formula & symmetry & case & theory & result & observed \\
\hline
MgPd3Al6 & P21/m & - & r2SCAN & V_zz(Mg) -1.43 ×10²¹ V/m²; EFG asymmetry parameter η at the Mg site 0.04; Mg quadrupolar coupling constant C_Q (absolute value) 6.90 MHz; highest nuclear quadrupole resonance frequency of magnesium 2.07 MHz & - \\
monoclinic Rb₃AlCl₆ & P2₁/c & - & r2SCAN+SOC & valence-band spin splitting 0.00 meV; VB spin-splitting coefficient α 0.00 eV Å; conduction band spin-splitting energy 0.00 meV; conduction-band spin-splitting constant α 0.00 eV Å & - \\
hexagonal Sc₄C₂SbS & P-6m2 & - & r2SCAN & average Bader charge of Sc 1.71 e; average Bader charge of C -2.21 e; average Bader charge of Sb -1.04 e; average Bader charge of S -1.40 e & - \\
tetragonal V₅Al₄ & I4/mmm & - & r2SCAN & modulus of rigidity 81.2 GPa; E 201 GPa; Poisson's ratio (μ) 0.24; density 4.71 g/cm^3; hydrostatic bulk modulus 129 GPa; elastic anisotropy index Aᵁ 1.3 & - \\
orthorhombic ZrWMo & Imma & - & r2SCAN & single-crystal elastic constant C11 307 GPa; single-crystal elastic constant C12 148 GPa; single-crystal elastic constant C13 165 GPa; single-crystal elastic constant C22 326 GPa; single-crystal elastic constant C23 166 GPa; single-crystal elastic constant C33 298 GPa & - \\
tetragonal Sr₂YTaO₆ (strontium yttrium tantalate) & I4/m & - & HSE06 & computed min. direct gap 5.52 eV; computed E_gap with SO coupling 5.39 eV; computed smallest same-k valence-to-conduction gap with SOC 5.44 eV & Sr2YTaO6 (P21/c): optical gap = 4.7 eV (at room temperature, from the onset of optical absorption), band gap = 4.7 eV (powder, diffuse reflectance) \\
monoclinic CsTlCuCl₆ & C2 & - & r2SCAN+rVV10 & m(Cu) 0.58 μB & - \\
monoclinic CsTe₄ & P2₁/c & - & r2SCAN+rVV10 & effective mass of electrons 0.68 mₑ & - \\
orthorhombic Pb₂OsO₅ & Immm & - & r2SCAN & average Bader charge of Pb 1.48 e; average Bader charge of Os 2.48 e; average Bader charge of O -1.09 e & - \\
monoclinic SrAu₂Sn₃ & C2/m & - & r2SCAN & L* (CIELAB colour) 80; redness (a*) 1; CIELAB yellow-blue coordinate b* 1; colour coordinate C* (CIELAB) 1 & - \\
monoclinic C₆H₄Cl₂N₂O & C2/c & - & r2SCAN+rVV10 & average Bader charge of C 0.57 e; average Bader charge of H 0.22 e; average Bader charge of O -1.23 e; average Bader charge of N -1.32 e; average Bader charge of Cl -0.21 e & - \\
MoFe2Ni9 & P4/mmm & - & r2SCAN & computed E_g 0.00 eV & - \\
monoclinic TlPdInF₆ & C2 & - & r2SCAN shifted to the HSE06 gap & photon energy at which the direct absorption coefficient reaches 1 μm⁻¹ 3.51 eV; computed absorption onset relative to the band gap 0.04 eV; photon energy at which the direct absorption coefficient reaches 10 μm⁻¹ 4.92 eV; 589 nm absorption coefficient due to k-conserving transitions 0.00 per μm; ideal PCE at 0.5 μm absorber thickness (direct transitions only) 0.6 % & - \\
CuScSnS3 & Cmcm & 119Sn Mössbauer spectrum & r2SCAN & Sn Mössbauer shift δ (w.r.t. CaSnO₃ or SnO₂) 4.05 mm/s; ΔE_Q(Sn) -0.38 mm/s; V_zz(Sn) 4.08 ×10²¹ V/m²; EFG asymmetry parameter η at the Sn site 0.84 & - \\
trigonal Bi₃TeBr₇ & P3m1 & - & r2SCAN+rVV10 & V/N 35.3 Å3/atom & - \\
tetragonal RhPdGa₂ & P4/mmm & - & r2SCAN & plasma frequency ω_p 6.50 eV; rms band velocity at the Fermi level 7.54 ×10⁵ m/s; ρλ 9.72 ×10⁻¹⁶ Ω m²; lowest plasma frequency ω_p 5.41 eV; ħω_p (max) 8.25 eV; best-axis ρλ 6.47 ×10⁻¹⁶ Ω m² & - \\
Ag2ZnSeBr2 & Cmc21 & - & r2SCAN+rVV10 & ⟨V_Bader⟩(Ag) 23.4 Å^3; ⟨V_Bader⟩(Zn) 14.2 Å^3; ⟨V_Bader⟩(Se) 31.4 Å^3; ⟨V_Bader⟩(Br) 33.2 Å^3 & - \\
BaNiIrO6 & P312 & - & r2SCAN+U & O 2p PDOS per atom integrated over occupied states 4.9; occupied O 2p band centre relative to the VBM -3.29 eV & - \\
thortveitite-type manganese pyrophosphate & - & - & r2SCAN+U shifted to the HSE06 gap & refractive index at 589 nm at 17° to the c axis 1.69; index of refraction at 589 nm along a principal axis tilted 30° from a 1.71; refractive index n_b at 589 nm 1.71 & refractive index = 1.695 (at 589 nm) \\
monoclinic C₈H₈S₄ & P2₁/c & - & r2SCAN+rVV10 shifted to the HSE06 gap & refractive index extrapolated to infinite wavelength 2.04; ε_inf 4.15; refractive index at 589 nm 2.20; optical birefringence (λ → ∞) 0.303; Δn at 589 nm 0.430; photon energy at which the direct absorption coefficient reaches 1 μm⁻¹ 2.65 eV & - \\
tetragonal HfNi₁₅ & P4/mmm & - & r2SCAN & formation enthalpy -0.08 eV atom⁻¹ & - \\
VMnFe4 & P2/c & - & r2SCAN & V 3d PDOS per atom integrated over occupied states 3.9; V 3d-band center vs. E_F (occupied states) -2.31 eV; Mn 3d PDOS per atom integrated over occupied states 5.8; Mn 3d-band center vs. E_F (occupied states) -2.06 eV; Fe 3d PDOS per atom integrated over occupied states 6.8; Fe 3d-band center vs. E_F (occupied states) -2.36 eV & - \\
Ag4IBr3 & Pmn21 & - & r2SCAN+rVV10 & distance between the nearest silver and bromine atoms 2.67 Å; distance between the nearest silver and iodine atoms 2.78 Å & - \\
Y5In2As & I4/mcm & - & r2SCAN & ⟨V_Bader⟩(Y) 20.0 Å^3; ⟨V_Bader⟩(In) 38.3 Å^3; ⟨V_Bader⟩(As) 38.7 Å^3 & - \\